Formula, Symmetry, Case, Functional, Remark, Result, observed
CuInSb, "F4̄3m, #216", -, GGA-PBEsol, -, frequency of the lowest Γ-point optical mode (negative values denote imaginary frequencies) 110.0 cm⁻¹, -
Pd₆TiSc, "P4/mmm, #123", -2% biaxial strain in the (001) plane, GGA-PBEsol, -, volume 14.6 Å^3/atom, -
CO2-III, Cmce, +0.75% biaxial strain in the (010) plane, HSE06+D3, -, longest C bond length in the first coordination shell 1.162 angstrom; lattice strain perpendicular to the (010) planes -0.533 %, -
fct iron platinum, -, -, r2SCAN+SOC, -, net spin moment 1.76 μ_B/atom, net moment 1.7 μB/atom
CdLi₂SiSe₃Te, "Cm, #8", at 0.5 GPa, SevenNet-l3i5 (machine-learned potential), -, B0 33 GPa, -
CoTi₃Sn₃SeS, "P6̄, #174", -, HISS+SOC, -, "near-Fermi-level density of states (DOS, window half-width ≈ 0.2 eV) 0.475 states/eV per atom", -
Cu3AsSe4, P-43m, -1% uniaxial strain along [001], vdW-DF-C09, -, volume 21.7 Å^3/atom, -
TaCs₂OCl₅, "I4mm, #107", -, rSCAN, -, CBM effective mass 1.90 m₀, -
HfWTi2Si4, Pmm2, at 6 GPa, vdW-DF3-opt2, -, "near-Fermi-level density of states (DOS, window half-width ≈ 0.2 eV) 0.462 states/eV per atom", -
VNaAgF₆, "F4̄3m, #216", -, r²SCAN, -, volume 16.4 Å^3/atom, -
Fe₃V, "Pm3̄m, #221", -, r2SCAN+SOC, doubtful, net spin moment 1.19 μ_B/atom, -
marcasite FeS2, Pnnm, "+2.4% uniaxial strain along [010], other dimensions held", r²SCAN, -, mean nearest-neighbour distance 2.229 angstrom; d_min(Fe–first shell) 2.254 angstrom; longest Fe bond length in the first coordination shell 2.272 angstrom, -
Ga₃SbSe₂Te₄, "Pm, #6", -, rev-vdW-DF2, -, calculated lowest direct bandgap 0.473 eV, -
Ni5Si, P-62m, +2.25% uniaxial strain along [11-20], PET-MAD-S 1.6 (machine-learned potential), -, "E_strain 3.512 meV atom⁻¹; σ (uniaxial, tension positive) 4.783 GPa", -
Rb3KCa2Pb2, Pm, +1% biaxial strain in the (100) plane, r²SCAN, -, volume 52.7 Å^3/atom, -
2H-niobium diselenide, -, -, r2SCAN+D3(BJ), -, Poisson's ratio (Voigt–Reuss–Hill average) 0.287, -